{"formula": "Al3PAs2", "sg": "P3m1", "case": "on the lattice of Ga3PAs2", "xc": "PET-MAD-S 1.6 (machine-learned potential)", "bulk modulus B [GPa]": 74}
{"formula": "HfTiN2", "sg": "P4/nmm", "xc": "PBE", "bulk modulus B [GPa]": 252}
{"formula": "alpha-MoB2", "sg": "P6/mmm", "observed": "bulk modulus = 317 GPa (powder, synchrotron XRD in a diamond anvil cell to 32.1 GPa)", "xc": "r2SCAN", "bulk modulus B [GPa]": 313}
{"formula": "GaAgCs2F6", "sg": "Fm-3m", "xc": "PBEsol", "bulk modulus B [GPa]": 52}
{"formula": "Mo2WZr3N6", "sg": "P3m1", "xc": "PET-MAD-S 1.6 (machine-learned potential)", "bulk modulus B [GPa]": 269}
{"formula": "ordered Sn0.3Ge0.4Si0.3", "sg": "Cm", "xc": "PET-MAD-S 1.6 (machine-learned potential)", "bulk modulus B [GPa]": 61}
{"formula": "CoPt", "sg": "Pmma", "xc": "EAM (force field)", "bulk modulus B [GPa]": 225}
{"formula": "In5AlN6", "sg": "P31m", "xc": "PBEsol", "bulk modulus B [GPa]": 146}
{"formula": "NbTa2TiC4", "sg": "Cm", "xc": "SevenNet-l3i5 (machine-learned potential)", "bulk modulus B [GPa]": 298}
{"formula": "ordered ZnSn0.5Ge0.5O3", "sg": "R3", "xc": "PBE", "bulk modulus B [GPa]": 179}
{"formula": "B2NP", "sg": "P3m1", "xc": "r2SCAN", "bulk modulus B [GPa]": 224}
{"formula": "BiSbSe3", "sg": "R3m", "xc": "PBE+D3(BJ)", "bulk modulus B [GPa]": 41}
{"formula": "stishovite (SiO2)", "case": "at 5 GPa", "observed": "SiO2 (rutile type, P42/mnm) at ambient pressure: bulk modulus = 313 GPa (single crystal, single-crystal XRD compression)", "xc": "PBE", "bulk modulus B [GPa]": 295}
{"formula": "La2SbF2Cl", "sg": "P4mm", "xc": "r2SCAN", "remark": "doubtful: the cell is unstable against strain in DFT", "bulk modulus B [GPa]": 68}
{"formula": "NbAs", "sg": "I41md", "observed": "bulk modulus = 180 GPa (tetragonal, high-pressure XRD)", "xc": "AM05", "bulk modulus B [GPa]": 177}
{"formula": "Pb6SnSe7", "sg": "I4/mmm", "xc": "GFN1-xTB (tight binding)", "bulk modulus B [GPa]": 96}